Calculated properties

Task: estimate the PET-OMat-S (machine-learned potential) result for Sc2GaN3 (scandium gallium nitride) (No. 12).
Answer: cell volume per atom 11.0 A^3/atom

Q: What does PBE give for CsCl-type ZnY (biaxially strained by +2% in the (111) plane)?
A: The near-Fermi-level density of states (DOS, window half-width ≈ 0.2 eV) is 1.127 states/eV per atom, the mean Fermi speed is 3.075 10⁵ m/s, the energy relative to the unstrained structure is 7.123 meV/atom and the mean in-plane normal stress in the tension-positive convention is 2.460 GPa.

Q: What does HSE06@PBE give for K2TaNbO6 (P4/mmm) (at 15 GPa)?
A: The calculated minimum vertical band gap is 3.964 eV.

Task: estimate the PBE+D3(BJ) result for LiBiBr4 (lithium bismuth bromide) (No. 12).
Answer: formation energy -1.22 eV per atom

When unstrained SiC (α, P63mc) is measured, the hole mass is 1 m_e (weighted average).
Q: What does GFN1-xTB (tight binding) give for 27R-SiC (R3m) (-1% uniaxial strain along [1-100])?
A: The directionally averaged hole effective mass (harmonic mean) is 1.067 mₑ.

Task: estimate the PBEsol result for B27 TiSi ((010)-plane biaxial strain: +3%, cell clamped out of plane) (remark: doubtful).
Answer: energy relative to the unstrained structure 26.57 meV/atom

Measurements on GeO2 (P42/mnm) find an electronic permittivity of 4.1 (in the basal plane) and a refractive index of 2.05 (tetragonal, rutile).
Q: What does PBE give for rutile GeO2 (P42/mnm) (started as Pnnm)?
A: The one-third of the trace of the high-frequency dielectric tensor is 4.361 and the directionally averaged long-wavelength refractive index is 2.088.

Q: What does optB86b-vdW give for PbSi4C3Ge2 (No. 156) (remark: doubtful: it includes the strain energy of another functional's geometry)?
A: The formation energy is 0.13 eV per atom.